Calculated properties

C3H6N8 (P-1) by r²SCAN+D4 -> V/N 8 Å^3/atom [experimental value: volume = 8.57 Å³/atom (150 K, diffraction)]
V5RhIn2 (P-4m2) by PBEsol -> formation energy from the elements 0.0 eV per atom
wurtzite mercury telluride, in the unit cell of CdTe by optB88-vdW -> K_0 40 GPa [experimental value: unstrained HgTe (F-43m): bulk modulus = 42.3 GPa]
HfRu3C (Pm-3m), -0.8% biaxial strain parallel to (110) by SevenNet-l3i5 (machine-learned potential) -> strain energy per atom 1.757 meV per atom, average in-plane stress (tensile positive) -2.588 GPa
MnPt3Pd (Imm2) by MACE-MPA-0 (machine-learned potential) (remark: not the ground state) -> VRH shear modulus G 68.37 GPa, aggregate Young's modulus Y (VRH) 184.7 GPa, Hill-averaged Poisson ratio 0.350, polycrystalline longitudinal elastic wave velocity v_l 4.277 km/s, polycrystalline shear wave velocity 2.053 km/s, θ_D from elastic constants 276.9 K
C10CdMn2O10 (P-1) by r²SCAN+rVV10 (remark: without LO-TO splitting) -> highest Γ-point phonon frequency 2121 cm^-1
Cd3STe2 (Imm2) by PET-OMAD-S (machine-learned potential) -> K_0 45 GPa
GaAl2P3 (Cc), uniaxial [100] strain of -2% by HSE06 -> longest Al–neighbour distance in the first coordination sphere 2.366 Å, mean strain normal to the load axis 0.483 %
VRe2 (Fd-3m) by BLYP (remark: doubtful) -> V/N 16 Å^3/atom
SnGeSi4 (P-3m1) by BLYP (remark: doubtful: it includes the strain energy of another functional's geometry) -> formation energy from the elements 0.1 eV per atom
Sr2CrF6 (Cmce) by PBEsol -> average electron effective mass 0.83 m₀
β-O (R-3m) by OFR2 -> net magnetization 1.0 Bohr magnetons per atom
NdOI (P4/nmm), in the unit cell of NdOAt by MS0 -> net magnetization 1.0 Bohr magnetons per atom
Fe5Co2Ni (I4/mmm), +2% biaxial strain in the (001) plane, other dimensions held by r2SCAN -> average nearest-neighbor distance ⟨d_NN⟩ 2.495 Å, minimum first-shell distance around Ni 2.495 Å, longest Ni–neighbour distance in the first coordination sphere 2.495 Å
LaCoSi (P4/nmm) by PBEsol -> net magnetization 0.1 Bohr magnetons per atom
CaN6 (Fddd), -1.2% biaxial strain parallel to (100) by LMBJ -> calculated energy band gap 4.7 eV
RbIn2TiCl6 (R3), +1.5% biaxial strain parallel to (0001) by PBEsol -> lattice parameter a 7.610 Å, unit cell dimension c 18.10 Å, ρ_calc 3.159 g/cm^3, average nearest-neighbor distance ⟨d_NN⟩ 2.614 Å, minimum first-shell distance around In 3.044 Å, longest In–neighbour distance in the first coordination sphere 3.256 Å
Nb10Mo (C2/m) by r2SCAN -> density of states within about 0.4 eV of the Fermi energy 1.256 states/eV per atom
Ga2Al2N3Sb (R3m) by PET-MAD-S 1.6 (machine-learned potential) -> lowest zone-centre optic mode frequency (negative when imaginary) 43.97 cm^-1
gurimite (barium orthovanadate), uniaxial [1-100] strain of -0.5% by HSE06 -> calculated E_g^dir 5.515 eV, median of the optical transition energies 9.387 eV [experimental value: unstrained Ba3V2O8 (R-3m): band gap = 3.8 eV (powder, diffuse reflectance)]
Ru2Ir9Co (P4/mmm), -1.2% biaxial strain parallel to (001) by MS1 -> calculated energy band gap 0.0 eV
WNbRu4Co2 (Pmm2) by TM -> density of states within about 0.2 eV of the Fermi energy 0.917 states/eV per atom
Ta6NiPt (Pm-3) by r2SCAN -> formation energy from the elements -0.3 eV per atom
CdS (P42/mnm) by HSE06 -> calculated E_g^dir 2.359 eV [experimental value: CdS (P63mc): band gap = 2.4 eV (295 K)]